Computed values

When AgTe₂Tl (I-4m2) is calculated with OFR2, the a is 3.516 angstrom and the lattice constant c is 18.529 angstrom. Experimentally, it has a = 3.92, c = 15.22 Å (298 K).

When A15 Nb3Pb (Pm-3n) is calculated with SCAN, the E_form is -0.02 eV/atom. When Nb3Pb (Pm-3n) is measured, the formation enthalpy is -41.6 kJ/mol (high-temperature direct synthesis calorimetry).

When orthorhombic I is calculated with revPBE+D3, the high-frequency dielectric constant is 14.9.

We ran optB88-vdW on B2 AlRu (Pm-3m) and found that its B_0 is 205 GPa. In experiments on it, the bulk modulus is 208 GPa.

We ran MACE-MPA-0 (a learned potential that was trained on PBE), at its own relaxed structure and not DFT's on FeSi-type ReSi and found that its atomic volume is 14.0 Å3/atom. Experiment gives it a volume of 13.61 Å³/atom (diffraction).

We ran DFT-PBE on Bi12SiO20 (I23) and found that its calculated direct gap E_g^dir is 2.71 eV.

When mullite-type Bi₂Ga₄O₉ is calculated with HSEsol, the E_form is -1.78 eV/atom.

When karrooite (MgO₅Ti₂) is calculated with DFT (r2SCAN), the atomic volume is 11.3 Å3/atom. Experimentally, MgO5Ti2 (Cmcm) has a volume of 11.37 Å³/atom (diffraction).

When hexagonal YAlO3 (P63/mmc) is calculated with r²SCAN+rVV10, the a is 3.448 angstrom and the lattice constant c is 11.350 angstrom. Measurements on it find a = 3.68, c = 10.52 Å ((1,0)-type).

We ran HSE06 with spin-orbit coupling on perovskite BaZrS3 (Pnma) (on the r2SCAN+rVV10 structure) and found that its calculated direct gap E_g^dir is 1.75 eV. In the lab, it shows a band gap of 1.92 eV (single crystal, 295 K, band-to-band photoluminescence).

When CaZn2P2 (P-3m1) (on the r2SCAN structure) is calculated with DD-r²SCANH with spin-orbit coupling, the calculated direct gap E_g^dir is 1.98 eV.

We ran hybrid DFT (HSE06) on Tl3CuNb2Se12 (P21/c) (on the r2SCAN+rVV10 structure) (remark: it relaxed far from the starting structure) and found that its calculated direct gap E_g^dir is 1.67 eV.

When MnGa4 (Im-3m) is calculated with BLYP, the a is 5.717 angstrom. Experiment gives MnGa4 (Im-3m) a = 5.596 Å (cubic PtHg4 type, 300 K, powder X-ray diffraction).

We ran BLYP on Ba₂CaCu₂O₈Tl₂ (I4/mmm) and found that its a is 3.938 angstrom and its lattice constant c is 30.839 angstrom. Experiment gives it a = 3.86, c = 29.39 Å (Bi2212 type).

We ran optB88-vdW on 2-MnP₄ and found that its atomic volume is 14.9 Å3/atom. In the lab, it shows a volume of 14.61 Å³/atom (diffraction).

We ran HSEsol on AlCV₂ MAX phase (remark: without LO-TO splitting) and found that its highest Γ-point phonon frequency is 738 cm⁻¹.